## Cs2PbBrI3 (Immm, No. 71), +0.8% (001) biaxial strain
r2SCAN results
total energy per atom referenced to zero strain: 0.671 meV per atom
mean in-plane normal stress in the tension-positive convention: 0.255 GPa

## Mg6LaHf (P4/mmm, No. 123)
r2SCAN results
electronic density of states near the Fermi level (within about 0.2 eV): 0.508 states/eV per atom

## cubic niobium-tin, +2% strain along [111], no Poisson relaxation
PBEsol results
electronic density of states near the Fermi level (within about 0.2 eV): 1.439 states/eV per atom
total energy per atom referenced to zero strain: 4.638 meV per atom
uniaxial stress (tension positive): 3.817 GPa

## KAg4NBr2 (R-3m, No. 166)
PET-OMat-S (machine-learned potential) results
atomic volume: 24.2 Å³ per atom

## Ca2SiTe4 (I-42m, No. 121)
GAM results
remark: doubtful: the cell is unstable against strain in DFT
C44: 3.75 GPa
νH: 0.406
longitudinal acoustic velocity (polycrystalline average): 2.418 km s⁻¹
transverse sound velocity vt of the polycrystalline aggregate: 0.961 km s⁻¹
Debye temperature from elastic constants: 91.41 K

## CsK2InCl6 (R-3, No. 148)
vdW-DF3-opt1 results
energy of mixing ΔE_mix (reference states: K3InCl6 and Cs3InCl6, both in space group R-3): 21.23 meV per atom

## ordered Ga0.25Al0.75N (P3m1, No. 156), uniaxial [0001] strain of -1.2%
HSE06+BSE results
n at 589 nm including e–h interaction: 2.223

## CsSr2O6I (R3, No. 146)
BLYP+D3(BJ) results
atomic volume: 18.5 Å³ per atom

## Mn2GeSe4 (Cmmm, No. 65), at the lattice parameters of Mn2SnSe4
MACE-MPA-0 (machine-learned potential) results
remark: without LO-TO splitting
maximum zone-center phonon frequency (no LO-TO splitting): 211 cm⁻¹

## Ag5Sn (C2, No. 5), (100) biaxial strain, ε∥ = -3%, ε⊥ = 0
r2SCAN results
lowest optical phonon frequency at Γ (imaginary shown as negative): 69.68 cm⁻¹

## ordered Hf1.5Ti0.5Ge (Fmm2, No. 42)
rev-vdW-DF2 results
atomic volume: 18.6 Å³ per atom

## YSc2Rh3 (P4/mmm)
SCAN results
atomic volume: 17.5 Å³ per atom

## RbTaSI4 (C2), on the lattice of RbTaSBr4
HSE06+D3 results
remark: doubtful: it relaxed to a cell whose proportions differ from the given one's by over 8%
calculated band gap: 1.85 eV

## In5GaP2Bi4 (C2, No. 5), at the lattice parameters of In5GaAs2Bi4
rVV10 results
electronic density of states near the Fermi level (within about 0.4 eV): 0.142 states/eV per atom

## SnGe (R-3m), at 2 GPa
HSE06 results
electronic density of states near the Fermi level (within about 0.2 eV): 0.101 states/eV per atom

## Ag2CdSnS4 (Pm, No. 6)
PBEsol results
E_form: -0.30 eV per atom
measured: Ag2CdSnS4 (phase not stated): formation enthalpy -383.3 kJ/mol (298 K)

## IrPdIn (C2/m, No. 12)
HSE06 results
electronic density of states near the Fermi level (within about 0.2 eV): 0.442 states/eV per atom

## Fe2NiSi (F-43m, No. 216)
PET-OMat-S (machine-learned potential) results
atomic volume: 11.2 Å³ per atom

## InGaB2Sb4 (Amm2, No. 38)
HISS results
remark: without LO-TO splitting
maximum zone-center phonon frequency (no LO-TO splitting): 554 cm⁻¹

## Al3As2Sb (I-4m2, No. 119), -4.5% (001) biaxial strain
SCAN results
calculated Eg^dir: 1.574 eV

## H6S2IBr (R3m, No. 160)
PET-OMAD-S+D3(BJ) (machine-learned potential) results
C44: 12.56 GPa
Γ-point frequency of the computational cell's topmost phonon branch: 2097 cm⁻¹
energy of mixing ΔE_mix (reference states: H3SBr and H3SI, both in space group R3m): 1.613 meV per atom
νH: 0.287

## Mo3Cu (P2/m)
HSE12s results
atomic volume: 14.6 Å³ per atom

## TaTiRu6 (P4/mmm, No. 123)
PET-OMAD-S (machine-learned potential) results
E_form: -0.19 eV per atom

## monoclinic WO3 (P21/c), +3% uniaxial strain along [010]
r2SCAN results
remark: doubtful: the cells may differ in a second way, such as a distortion that only some of them made, so their differences needn't come from the stated change
calculated band gap: 2.05 eV
measured: WO3 (P21/c): band gap 2.7 eV (n-type)

## 2H delafossite silver aluminate, (11-20) biaxial strain, ε∥ = +1.5%, ε⊥ = 0
GAM results
remark: without LO-TO splitting
maximum zone-center phonon frequency (no LO-TO splitting): 707 cm⁻¹
measured: unstrained AgAlO2 (3-layer polytype, R-3m): highest zone-centre phonon 711 cm⁻¹ (powder, Raman)

## Au2PdSn (R3m, No. 160)
PBEsol results
ρ × λ parallel to the c axis: 10.28 10⁻¹⁶ Ω m²

## ZnRh2 (Fd-3m, No. 227)
r2SCAN results
atomic volume: 15.1 Å³ per atom

## Zn5S3SeTe (R3m), +1.5% biaxial strain in the (10-10) plane
Stillinger-Weber (force field) results
remark: without LO-TO splitting
maximum zone-center phonon frequency (no LO-TO splitting): 442 cm⁻¹

## Ba3CaS4 (P4/mmm), on the lattice of Ba3CaSe4
HSE06 results
calculated band gap: 3.23 eV

## In2AlAs3 (P-3m1, No. 164)
PBEsol results
ρ × λ parallel to the c axis: 10.17 10⁻¹⁶ Ω m²
νH: 0.345
longitudinal acoustic velocity (polycrystalline average): 4.198 km s⁻¹
transverse sound velocity vt of the polycrystalline aggregate: 2.043 km s⁻¹
Debye temperature from elastic constants: 247.5 K

## LiSnAs (P63mc, No. 186)
PBEsol results
atomic volume: 21.6 Å³ per atom

## Bi2SbS (R-3m)
optB88-vdW results
lowest optical phonon frequency at Γ (imaginary shown as negative): 36.08 cm⁻¹